Formula & Space group & Case & Functional & Remark & Calculated band gap Eg [eV] & observed \\
\hline
Zr2N2O & I4/mmm & +0.8% biaxial strain in the (001) plane & HSE06 & - & 2.58 & - \\
ZnTlAlSeTe3 & P1 & - & PBEsol & doubtful: the gap is so narrow that the bands may be crossed or inverted & 0.14 & - \\
rhombohedral BaTiO3 & - & uniaxial strain ε = +0.75% along [11-20] & r2SCAN & - & 2.78 & BaTiO3 (P4mm): band gap = 3.1 eV (undoped, approximate) \\
LaIrAs2 & R-3m & - & r2SCAN & doubtful: so small a gap may close between the k-points & 0.09 & - \\
BaScGaTe4 & P-42m & - & r2SCAN & - & 2.07 & - \\
K5AuBi2 & R-3m & - & LDA & doubtful: the gap is so narrow that the bands may be crossed or inverted & 0.12 & - \\
B31 NiSi & - & +2% axial strain along [100] at fixed cross-section & HSE12 & - & 0.00 & unstrained NiSi (Pnma): band gap = 0 eV (metallic, no gap) \\
In2SeS & Cm & - & r2SCAN+D3(BJ) & doubtful: two programs disagree under rev-vdW-DF2 & 1.50 & - \\
orthorhombic Cd2SnO4 & - & -2.4% equibiaxial strain in (100) & evGW@r2SCAN & - & 2.17 & - \\
In2GaAl3Sb6 & P3m1 & - & HSE06 & - & 0.60 & - \\
La3N2Se & C2/m & - & r2SCAN & - & 0.00 & - \\
SrRuP & P4/nmm & biaxially strained by -2.4% in the (001) plane, cell otherwise fixed & HSE06 & - & 0.00 & - \\
Sb3InSe2S2Te2 & Cm & on the lattice of Sb3GaSe2S2Te2 & r2SCAN+D3(BJ)+SOC & - & 0.58 & - \\
ordered ZnSe0.5Te0.5 & P4/mmm & - & HISS+SOC & - & 0.00 & ZnSe0.5Te0.5 (alloy, F-43m): band gap = 2.12 eV \\
Hf2ZrVN4 & P4mm & - & r2SCAN+SOC & not the ground state & 0.00 & - \\
RuB2-type OsB2 & - & -2% equibiaxial strain in (001) & HSEsol & - & 0.00 & unstrained OsB2 (Pmmn): band gap = 0 eV (a metal, no gap) \\